Simulation summary

DFT-PBEsol predicts that cubic TiTaRu<sub>2</sub> intermetallic in Fm-3m, No. 225 (remark: doubtful) has a density of states within about 0.2 eV of the Fermi level of 0.829 states/eV per atom.
r2SCAN+D3(BJ) predicts that rock-salt carborundum has a density of states within about 0.2 eV of the Fermi level of 0.082 states/eV per atom.
DFT-PBE gives orthorhombic LaHfPt<sub>2</sub> intermetallic in Amm2, No. 38 a density of states within about 0.2 eV of the Fermi level of 0.622 states/eV per atom and a mean Fermi velocity of 4.368 10⁵ m/s.
DFT-PBE predicts that tetragonal Ti<sub>5</sub>C<sub>2</sub>N<sub>3</sub> in I4/mmm, No. 139 ((110) in-plane biaxial strain of +1%, no out-of-plane cell relaxation) has a density of states within about 0.2 eV of the Fermi level of 0.345 states/eV per atom, an energy relative to the unstrained cell of 4.140 meV/atom and a mean in-plane stress, positive in tension of 6.379 GPa.
DFT-PBE predicts that tetragonal MnFeNi<sub>6</sub> intermetallic in P4/mmm, No. 123 ((001) in-plane biaxial strain of +1%, no out-of-plane cell relaxation) has a density of states within about 0.2 eV of the Fermi level of 0.714 states/eV per atom, a spin polarisation near the Fermi level of -37.63 %, a largest spin moment on one atom of 3.238 μB, an energy relative to the unstrained cell of 2.883 meV/atom and a mean in-plane stress, positive in tension of 3.872 GPa.
SCAN predicts that trigonal Hg<sub>2</sub>SbBr in P3m1, No. 156 (in the unit cell of Hg<sub>2</sub>BiBr) has a density of states within about 0.2 eV of the Fermi level of 0.362 states/eV per atom and a mean Fermi velocity of 6.430 10⁵ m/s.
DFT-r2SCAN gives B19 WIr a density of states within about 0.2 eV of the Fermi level of 0.593 states/eV per atom and a mean Fermi velocity of 5.960 10⁵ m/s.
DFT-PBE predicts that PtNi3SiGe3 in Pm (+3% shear strain between [100] and [010]) has a density of states within about 0.2 eV of the Fermi level of 0.354 states/eV per atom, an energy relative to the unstrained cell of 3.719 meV/atom and a shear stress of 2.802 GPa.
DFT (LDA) gives trigonal TaWS<sub>3</sub>Se in P3m1, No. 156 ((0001)-plane biaxial strain: +2%) a density of states within about 0.2 eV of the Fermi level of 0.429 states/eV per atom.
DFT-PBE predicts that L10 TiGa (under uniaxial strain of -1.2% in the [001] direction) has a density of states within about 0.2 eV of the Fermi level of 0.732 states/eV per atom, a mean Fermi velocity of 4.158 10⁵ m/s, an energy relative to the unstrained cell of 1.157 meV/atom and a uniaxial stress, positive in tension of -1.475 GPa.
DFT-PBEsol gives B2 nickel monoaluminide a density of states within about 0.2 eV of the Fermi level of 0.414 states/eV per atom, a mean Fermi velocity of 7.344 10⁵ m/s, a shear modulus (Hill average) of 77.81 GPa, a Young's modulus (Hill average) of 203.1 GPa, an elastic constant C11 of 222.9 GPa and an elastic constant C12 of 149.3 GPa. In the lab, it shows a shear modulus of 76 GPa, a Young's modulus of 184 GPa (single crystal, aggregate average of measured single-crystal constants), a C11 of 211.5 GPa (B2) and a C12 of 143.2 GPa (single crystal).
SCAN predicts that hexagonal In<sub>2</sub>NP in P-6m2, No. 187 (remark: doubtful) has a density of states within about 0.2 eV of the Fermi level of 0.138 states/eV per atom.
DFT-PBEsol predicts that orthorhombic Ba<sub>3</sub>Al<sub>2</sub>Sn<sub>2</sub> intermetallic in Immm, No. 71 ((001)-plane biaxial strain: +2.4%) has a density of states within about 0.2 eV of the Fermi level of 0.378 states/eV per atom, an energy relative to the unstrained cell of 8.291 meV/atom and a mean in-plane stress, positive in tension of 1.593 GPa.
DFT-PBE gives Nb2Mo5 in Fmmm (+2% uniaxial strain along [100]) a density of states within about 0.2 eV of the Fermi level of 0.535 states/eV per atom.
DFT-PBE gives hcp palladium in P6<sub>3</sub>/mmc, No. 194 a density of states within about 0.2 eV of the Fermi level of 2.442 states/eV per atom and a mean Fermi velocity of 2.350 10⁵ m/s.
DFT-PBE predicts that cubic MoCo intermetallic in Pm-3m, No. 221 has a density of states within about 0.2 eV of the Fermi level of 1.459 states/eV per atom, a mean Fermi velocity of 3.302 10⁵ m/s, a spin polarisation near the Fermi level of -17.39 %, a largest spin moment on one atom of 1.527 μB and an energy relative to the P4/mmm structure of 134.7 meV/atom.